Calculated properties

Within DFT-PBEsol, a (100)-oriented surface of FeCoNi3 intermetallic (I4mm) (6.1 Å film) is found to have a work function of 4.5 eV.
lanthanum indium zinc telluride (LaInZnTe3) (P21/m) was studied in vdW-DF2 (remark: doubtful: it includes the strain energy of another functional's geometry), where its E_form equals -0.8 eV/atom.
A (100)-oriented surface of thallium nickel oxide (TlNiO3) (Pnma) (8.0 Å film) was studied in DFT-HSE06 (remark: doubtful: it includes the strain energy of another functional's geometry), where its surface energy γ equals 0.9 J m⁻².
A (11-20)-oriented surface of PtNi3 intermetallic (R-3m) (6.5 Å film) was studied in BEEF-vdW, where its net spin moment equals 0.6 Bohr magnetons per atom.
Within vdW-DF3-opt2, Pb2SeTe (I41/amd) is found to have a calculated largest energy gap near the Fermi level of 0.389 eV and a calculated electronic gap between occupied and empty levels of 0.389 eV. As measured, PbSe0.5Te0.5 (alloy, Fm-3m) has a band gap of 0.3 eV (300 K, optical gap).
Within HSE06+D3, AgAuB2O4 (C2) (remark: doubtful: the cell and its end members may not have kept one structure) is found to have an energy of mixing ΔE_mix (reference states: AgBO2 and AuBO2, both in space group C2/c) of -18.82 meV per atom.
Within DFT-HSE06, a (11-20)-oriented surface of GaAl4P2As3 (R3m) (7.9 Å film) is found to have an electron affinity (EA) of 4.1 eV.
As3Se2SCl3 (R3) was studied in rVV10, where its calculated band gap equals 1.1 eV.
A neutral Mg vacancy in SrMgZnGe2 (I-4m2) (25-atom cell) was studied in DFT-PBEsol, where its mean density of states in a window of roughly ±0.4 eV centred on E_F equals 0.286 states/eV per atom.
Within DFT-HSE06, a (11-20)-oriented surface of RbGaSbH (P3m1) (8.7 Å film) is found to have a calculated band gap of 2.0 eV.
Within DFT-HSE06, K3F2Br (Immm) is found to have a volume of 26 Å3/atom.
The Sn_Se defect in rock-salt CdSe (1 in 16) was studied in DFT-PBEsol (remark: doubtful: the average over energy may be far from the value at the Fermi level itself, and can even change the other way), where its mean density of states in a window of roughly ±0.4 eV centred on E_F equals 0.276 states/eV per atom.
Within DFT-PBEsol, the Va_V^0 defect (next to 2 Ru and 6 V) in V7Ru intermetallic (Im-3m) (32-atom cell) is found to have a mean density of states in a window of roughly ±0.4 eV centred on E_F of 1.254 states/eV per atom.
Within DFT (LDA), a (010)-oriented surface of Zn5S2SeTe2 (Cm) (4.0 Å film) is found to have an E_vac − E_VBM of 6.1 eV.
A (10-10)-oriented surface of yttrium copper aluminum germanide (Y3CuAl3Ge2) (P-62m) (18.1 Å film) was studied in DFT-HSE06, where its calculated band gap equals 0.0 eV.
The (010) surface of Hf3P (Cmcm) (15.4 Å film) was studied in DFT-PBEsol, where its surface energy γ equals 2.1 J m⁻².